When Na5GaGe2 (sodium gallium germanide) [P2_1/m] is calculated with HSE06, the calculated widest gap near the Fermi level is 0.350 eV and the calculated gap between filled and empty levels is 0.350 eV. When CuSn2GaO4 (copper tin gallium oxide) [C2/m] is calculated with EV93, the calculated widest gap near the Fermi level is 0.961 eV and the calculated gap between filled and empty levels is 0.961 eV. When a neutral I vacancy in CaI2 [R-3m] (36-atom cell) is calculated with r2SCAN0, the calculated widest gap near the Fermi level is 2.815 eV, the calculated gap between filled and empty levels is 2.388 eV, the net spin moment of the cell is 1 μB and the largest spin moment on one atom is 0.041 μB. When undoped CaI2 (P-3m1) is measured, the band gap is 6.0 eV. When Rb2HgO2 (rubidium mercury oxide) [I4/mmm] is calculated with r2SCAN (remark: doubtful: the k-points may have missed a band edge, or a crossing of bands), the calculated widest gap near the Fermi level is 2.623 eV and the calculated gap between filled and empty levels is 2.623 eV. When the neutral V(Sc) defect (site 4 of 6) in YSc6InN8 (yttrium scandium indium nitride) [R3m] (48-atom supercell) is calculated with r2SCAN+rVV10 (remark: doubtful: the moment doesn't fit the electron count, so bands are partly filled on this k-mesh), the calculated widest gap near the Fermi level is 0.963 eV and the calculated gap between filled and empty levels is 0.000 eV. We ran HSE06 on a neutral Pt vacancy (7-fold site) in Nb4Pt5Ge5 [C2] (28-atom cell) and found that its calculated widest gap near the Fermi level is 0.945 eV and its calculated gap between filled and empty levels is 0.945 eV. When the S(O) defect (site 1 of 2) in CdBi2PbO6 (cadmium bismuth lead oxide) [R3] (1-in-24 replacement) is calculated with HSE06, the calculated widest gap near the Fermi level is 2.499 eV and the calculated gap between filled and empty levels is 2.499 eV. When N substituting for As in chalcopyrite CdSiAs2 [I-42d] (1 in 16) is calculated with r2SCANh, the calculated widest gap near the Fermi level is 1.222 eV and the calculated gap between filled and empty levels is 1.222 eV. Experiment gives undoped CdSiAs2 (I-42d) a band gap of 1.55 eV.